DFT results

tetragonal AlGaP2 [P-4m2]; PBE+D3(BJ) (remark: without LO-TO splitting); top zone-centre optical mode: 441 1/cm
cubic SnMg2Cd [F-43m]; DFT-LDA (remark: doubtful); electronic density of states near the Fermi level (within about 0.2 eV): 0.421 states/eV per atom
orthorhombic Al2NiCu2Ag3 [Amm2]; DFT (PBEsol); electronic density of states near the Fermi level (within about 0.2 eV): 0.345 states/eV per atom
trigonal TiSSe [P3m1], in the unit cell of HfSSe; PBE+D3(BJ); Hill-averaged shear modulus GH: 17.18 GPa; modulus of elasticity (Hill average): 36.91 GPa; elastic constant C11: 79.82 GPa; elastic constant C12: 8.33 GPa; elastic constant C13: -1.90 GPa; elastic constant C33: 12.08 GPa
cubic CsO4Cl, +2.4% isotropic strain within the (111) plane; SevenNet-l3i5 (machine-learned potential); strain energy per atom: 1.110 meV per atom; direction-averaged in-plane stress σip (positive for tension): 0.331 GPa
cubic InAuCs2Br6 [Fm-3m], under 2 GPa pressure; PBE+D3(BJ); volume: 31.7 Å³ per atom
orthorhombic MoW2NbSe8 [Pmm2]; GFN1-xTB (tight binding); volume: 18.7 Å³ per atom
trigonal TaC [P3m1], under 6 GPa pressure; DFT (r2SCAN); electronic density of states near the Fermi level (within about 0.4 eV): 0.367 states/eV per atom
Ag2CeYSe4 [C2/m]; MACE-MPA-0 (machine-learned potential) (remark: without LO-TO splitting); top zone-centre optical mode: 156 1/cm
NbIr [P4/mmm]; DFT (PBE); in-plane ρ0 × λ (⊥ c): 5.730 10⁻¹⁶ Ω m²; out-of-plane (c-axis) ρλ product: 6.236 10⁻¹⁶ Ω m²
rhombohedral InSc3N4 [R-3m], under 20 GPa pressure; DFT (r2SCAN); calculated minimum direct band gap: 2.008 eV
Hf3SnO8 [Pm-3m]; DFT-LDA; directionally averaged hole effective mass (harmonic mean): 0.879 m0
hexagonal AlNiZr [P-62m], -1.5% isotropic strain within the (0001) plane; PET-MAD-S 1.6 (machine-learned potential); volume: 15.9 Å³ per atom
monoclinic SiO2 [C2/c], +1.5% uniaxial deformation along [001]; DFT (PBE); electron effective mass m*: 0.55 m0 [experiment: SiO2 (amorphous): electron mass 0.5 m_e (film, tunnelling effective mass, thermally grown thin oxide, Fowler-Nordheim tunnelling)]
tetragonal Ni6CoMn [P4/mmm]; LAK (remark: doubtful: it includes the strain energy of another functional's geometry); E_form: -0.07 eV/atom
hexagonal MoSSe [P-6m2], -2.25% isotropic strain within the (0001) plane; PET-OMat-S+D3(BJ) (machine-learned potential); strain energy per atom: 14.41 meV per atom; direction-averaged in-plane stress σip (positive for tension): -5.718 GPa
2H-SiGe, +1% isotropic strain within the (0001) plane; hybrid DFT (HSE06); calculated minimum direct band gap: 0.941 eV
rhombohedral Fe2BiTiO6 [R3], under 3 GPa pressure; DFT (PBE); net magnetization: 0.01 μ_B/atom
trigonal Ga4TeSe3 [P3m1], -1.2% uniaxial deformation along [11-20]; vdW-DF-cx; directionally averaged hole effective mass (harmonic mean): 0.274 m0; strain energy per atom: 0.899 meV per atom; uniaxial tensile stress (negative in compression): -0.972 GPa
tetragonal MnRbSb [P4/nmm]; DFT (PBE); net magnetization: 0.00 μ_B/atom
trigonal Ga3N2P [P3m1]; DFT (r2SCAN); electronic density of states near the Fermi level (within about 0.4 eV): 0.042 states/eV per atom
orthorhombic Nb2S5 [Pmmn]; DFT (PBEsol); volume: 26.9 Å³ per atom
orthorhombic WMo3S8 [Pmm2], +1.6% isotropic strain within the (010) plane; PBE+D3(BJ); directionally averaged hole effective mass (harmonic mean): 0.644 m0; strain energy per atom: 7.355 meV per atom; direction-averaged in-plane stress σip (positive for tension): 4.345 GPa
GeTiCSn [Pmm2], +1% biaxial strain in the (001) plane; PET-OMAD-S (machine-learned potential); volume: 19.2 Å³ per atom
tetragonal Mo2WTaSi8 [I-4m2]; CHGNet 0.3.0 (machine-learned potential); volume: 13.9 Å³ per atom
hexagonal SnCdCu2 [P-6m2], +2.4% isotropic strain within the (11-20) plane; DFT (PBEsol) (remark: doubtful); strain energy per atom: 2.770 meV per atom
orthorhombic LiC [Immm], +1.5% uniaxial deformation along [001]; PBE+D3(BJ); volume: 11.3 Å³ per atom [experiment: unstrained LiC (Immm): volume 11.99 Å³/atom (diffraction)]
MoRe3S4Te4 [R3m]; SevenNet-l3i5 (machine-learned potential); lowest q = 0 optical phonon frequency ν_opt (minus sign if imaginary): 59.31 1/cm
BaSrTi2O6 [Cm]; GW (G₀W₀@PBE); calculated minimum direct band gap: 3.814 eV [experiment: BaSrTi2O6 (alloy, Pm-3m): smallest direct gap 3.96 eV (film, optical transmittance)]
rhombohedral AlLuGa2O6 [R3], +1% uniaxial deformation along [0001]; SevenNet-l3i5 (machine-learned potential); volume: 10.5 Å³ per atom
ScSbSe3 [R3m]; DFT-LDA; E_form: -0.98 eV/atom
β-Mg3As2 [P-3m1]; PBEsol+SOC; incompressibility: 56 GPa